We ran r2SCAN+D3(BJ) on 2H-tantalum diselenide and found that its volume is 22.3 Å³ per atom. Measurements on it find a volume of 21.58 Å³/atom (diffraction).

When Nb3V2 in Fmmm is calculated with HSE12 (remark: doubtful: it relaxed to a cell whose proportions differ from the given one's by over 8%), the volume is 16.0 Å³ per atom.

When Br3SnTl in R-3 is calculated with LDA (remark: doubtful: it relaxed to a cell whose proportions differ from the given one's by over 8%), the volume is 34.4 Å³ per atom.

We ran r2SCAN on As2NbP2Ta in Cm and found that its volume is 17.1 Å³ per atom.

We ran AM05 on Hf2O7Sc2 in Fd-3m and found that its volume is 11.8 Å³ per atom.

We ran r2SCAN on InN3Zr2 in C2/m and found that its volume is 12.3 Å³ per atom.

When Ba4HIN2 in R-3m (+2.25% axial strain in the [0001] direction) is calculated with r2SCAN, the volume is 28.3 Å³ per atom.

When AgBi2CoIn2 in F222 is calculated with HSE06 (remark: doubtful: it relaxed to a cell whose proportions differ from the given one's by over 8%), the volume is 23.9 Å³ per atom.

When ScIn3Bi2O4 in Amm2 is calculated with PBEsol, the volume is 18.5 Å³ per atom.

When ordered Sc0.5Ga0.5N in R-3m (+0.8% axial strain in the [11-20] direction) is calculated with MACE-MPA-0 (machine-learned potential), the volume is 10.6 Å³ per atom.

When Ag5Sc in P4/mmm is calculated with PET-OMat-S (machine-learned potential), the volume is 18.6 Å³ per atom.

We ran PBEsol on Cl2HgSb2Se2 in C2/m ((001) in-plane biaxial strain of +2.4%) and found that its volume is 28.0 Å³ per atom.

When Pt2Ta in Cmcm (-1.5% axial strain in the [100] direction) is calculated with MACE-MPA-0 (machine-learned potential), the volume is 16.2 Å³ per atom. When unstrained Pt2Ta (Cmcm) is measured, the volume is 15.90 Å³/atom (diffraction).

When ZrSi2-type hafnium digermanide (+2% axial strain in the [001] direction) is calculated with r2SCAN, the volume is 17.9 Å³ per atom. Experiment gives unstrained HfGe2 (Cmcm) a volume of 18.03 Å³/atom (diffraction).

We ran PET-MAD-S 1.6+D3(BJ) (machine-learned potential) on F6InRh in R-3 and found that its volume is 12.7 Å³ per atom.

When CCr3NV in Imm2 is calculated with r2SCAN, the volume is 9.9 Å³ per atom.